Calculated properties

Within vdW-DF, Nb₅Te₄ (space group I4/m) is found to have a density of states within about 0.2 eV of the Fermi level of 0.627 states/eV per atom.
LaSc₂S₄I (space group P4/mmm) (-3% uniaxial strain along [100], other dimensions held) was studied in HSE03, where its calculated smallest direct gap equals 1.280 eV.
A nanosheet of NiH₂O₂ was studied in MS2, where its magnetic moment equals 0.40 μB per atom.
MgGaCH (space group P4/mmm) was studied in PBEsol, where its volume equals 10.5 Å³ per atom.
When CoFe (Pm-3m) at ambient pressure is measured, the volume is 11.66 Å³/atom (diffraction). B2 CoFe (space group Pm-3m) (at 5 GPa) was studied in PBEsol, where its volume equals 10.9 Å³ per atom.
In experiments on unstrained Ga2O3 (β, C2/m), the smallest direct gap is 4.9 eV (ARPES). β-Ga₂O₃ (-1.2% biaxial strain in the (001) plane) was studied in r²SCAN, where its calculated smallest direct gap equals 3.140 eV.
FeNiB₂ (space group Amm2) was studied in PBEsol, where its lattice constant a equals 2.990 Å, its lattice constant b equals 2.855 Å, its lattice constant c equals 7.272 Å, its density equals 7.283 g/cm³, its mean distance to the nearest neighbour equals 1.951 Å and its shortest distance from Ni to its first shell of neighbours equals 2.069 Å.
CaPb₂ (space group P6₃/mmc) was studied in r²SCAN, where its density of states within about 0.4 eV of the Fermi level equals 0.376 states/eV per atom.
In experiments on FeB (Pnma), the volume is 8.23 Å³/atom (300 K, diffraction). Within PET-OMat-S (machine-learned potential), FeB (space group I4₁/amd) is found to have a volume of 8.0 Å³ per atom.
As measured, RhTe2 (Pa-3) has a volume of 22.27 Å³/atom (diffraction). 1T-RhTe₂ (space group P-3m1) was studied in PBE+rVV10L, where its volume equals 24.1 Å³ per atom.
Within PBE+U, Mn₈AgO₁₃ (space group R-3) is found to have a largest spin moment on one atom of 4.040 μB.
ZrTa4C5 (space group R-3m) (-3% biaxial strain in the (0001) plane) was studied in PBE, where its density of states within about 0.2 eV of the Fermi level equals 0.276 states/eV per atom, its energy relative to the unstrained cell equals 41.00 meV/atom and its mean in-plane stress, positive in tension equals -19.66 GPa.